Computed values

AlTeI [Pnma] by hybrid DFT (HSE06) => formation energy -0.70 eV per atom
Ag₃B₅O₉ [P2₁2₁2₁] by DFT (r2SCAN) => density 4.96 g/cm³, energy above competing phases -3 meV/atom, cohesive energy 5.79 eV/atom
WGa₁₆La₇O₃₆ [Cm] by DFT (r2SCAN) => formation energy -2.51 eV per atom
TaNiSr₂O₆ [I4/m] by DFT (r2SCAN) => computed band gap 0.00 eV
V₂MnBaK₂O₈ [P3̄m1] by r²SCAN+U => formation energy -2.60 eV per atom
NbTi₇S₂₄ [Cm] by r²SCAN+rVV10 (remark: the magnetic order is undecided) => magnetic moment 0.02 μB per atom
RhTi₁₁B₂₄ [R3̄m] by DFT (r2SCAN) => formation energy -0.99 eV per atom
Y2BeO4 [Pnma] by an estimate of Ce³⁺'s light (r²SCAN+U ΔSCF and a learned potential's force constants) => estimated Stokes shift of Ce³⁺ 0.29 eV, estimated width of each of Ce³⁺'s two emission bands at 300 K 237 meV